HSE06 with spin-orbit coupling run on germanium-I, at the r²SCAN equilibrium geometry finished: calculated minimum vertical gap between the valence and conduction bands = 0.66 eV
DFT-r2SCAN run on rhombohedral tetracesium lead hexabromide finished: E_form = -1.81 eV atom⁻¹
SCAN run on Bi2MnTe4 (space group R-3m) (remark: in its own antiferromagnetic order) finished: net magnetization = 0.00 μB per atom
AFQMC run on B1 caesium hydride, using the r2SCAN-rVV10 relaxed structure finished: energy of cohesion = 1.85 eV atom⁻¹; vs measured: cohesive energy = 82 kcal/mol (atomization energy per formula unit)
r²SCAN+rVV10 run on lanthanum copper oxyselenide (space group #129) finished: average volume per atom = 17.8 Å3/atom; vs measured: volume = 18.19 Å³/atom (diffraction)
vdW-DF-cx run on Al2Fe3Si4 (space group #63) finished: a-axis length = 3.636 Å, unit-cell edge length b = 12.150 Å, unit cell dimension c = 10.016 Å; vs measured: a = 3.669, b = 12.385, c = 10.147 Å (293 K, diffraction, on the paper's own axes)
AM05 run on Al2Li3 (space group #166) finished: E_form = -0.14 eV atom⁻¹
r²SCAN+D4 run on SrHfO3 (space group Pnma) finished: E_form = -3.70 eV atom⁻¹; vs measured: formation enthalpy = -426.26 kcal/mol, or -3.6969 eV/atom (298 K)
BEEF-vdW run on zinc-blende AlAs (space group F-43m) finished: B0 = 66 GPa; vs measured: bulk modulus = 77.9 GPa (zincblende)
r²SCANh run on CdP4 (space group P21/c), on the r2SCAN structure finished: calculated bandgap = 1.07 eV; vs measured: optical gap = 1.0 eV (monoclinic, polycrystal, 300 K, optical absorption edge)
OFR2 run on full-Heusler GaNbNi2 finished: a-axis length = 5.923 Å; vs measured: a = 5.958 Å (Cu2MnAl type)
AFQMC run on oldhamite (calcium monosulfide), at the r²SCAN equilibrium geometry finished: energy of cohesion = 4.91 eV atom⁻¹; vs measured: cohesive energy = 222 kcal/mol
RPBE run on zinc-blende copper monobromide finished: ω_max(Γ) with LO-TO splitting = 130 cm^-1, longitudinal-optical (LO) phonon frequency at the Brillouin zone center = 130 cm^-1; vs measured: zone-centre LO phonon = 165 cm⁻¹ (zincblende)
RPBE run on Cu2Sb-type dimanganese antimonide finished: average volume per atom = 17.6 Å3/atom; vs measured: volume = 18.17 Å³/atom (diffraction)
DFT-PBEsol run on silver orthomolybdate (space group #227) finished: E_form = -1.14 eV atom⁻¹; vs measured: formation enthalpy = -840.6 kJ/mol (298.15 K)
rVV10 run on B2 ruthenium monoaluminide finished: G_iso = 103 GPa, Young's modulus (isotropic average) = 265 GPa, effective isotropic Poisson ratio = 0.279, elastic stiffness constant C11 = 309 GPa, elastic stiffness constant C12 = 144 GPa, elastic stiffness constant C13 = 144 GPa; vs measured: shear modulus = 106 GPa (polycrystal, experimental column of Table 8), Young's modulus = 267 GPa (B2), Poisson's ratio = 0.28 (polycrystal, experimental column of Table 8)